compound & symmetry & theory & result \\
\hline
CaBr$_2$ (calcium bromide) & C2/c, No. 15 & HSE06 & computed band gap 5.8 eV \\
Li$_2$FeCrO$_4$ (lithium iron chromium oxide) & P2/c, No. 13 & r2SCAN+U & net magnetic moment 0.0 μB per atom \\
Na3Sc3Zr2Se10 & C2/m & r2SCAN+rVV10 & volume 25 Å³ per atom \\
WPt intermetallic & P4/mmm, No. 123 & PBE & bulk modulus 297 GPa \\
Ba$_2$CoFe$_2$O$_7$ (barium cobalt iron oxide) & P-42$_1$m, No. 113 & r2SCAN+U, by a search for non-collinear orders & net moment with spins free to turn 2.91 μB per formula unit \\
NaMoO$_3$ (sodium molybdenum oxide) & Pnma, No. 62 & r²SCAN & formation energy -2.2 eV per atom \\
Sm3Tl5 & Cmcm & the Hubbard-I limit (on PBEsol, with multiplets scaled to measurement) & f ion's valence in the Hubbard-I limit 3; energy to bring an electron from the filled bands into the f shell, in the Hubbard-I limit 0.7 eV \\
K$_3$MnO$_3$I & P6$_3$/m, No. 176 & r²SCAN & net magnetic moment 0.0 μB per atom \\
K$_2$Ge$_2$O$_3$ & I2$_1$3, No. 199 & r²SCAN & density 3.51 g/cm³; energy above competing phases 57 meV/atom; cohesive energy 4.17 eV/atom \\
KAgFe$_2$Te$_4$ (potassium silver iron telluride) & P2, No. 3 & r2SCAN+rVV10 & density 4.86 g/cm³; cohesive energy 3.31 eV/atom \\
ordered Ba$_{0.5}$Ca$_{0.5}$P$_3$ & P1, No. 1 & r²SCAN & density 3.28 g/cm³; energy above competing phases 55 meV/atom; cohesive energy 3.79 eV/atom \\
Fe$_2$Sc$_2$Mo$_2$O$_{13}$ (iron scandium molybdenum oxide) & P312, No. 149 & r²SCAN & computed band gap 0.4 eV \\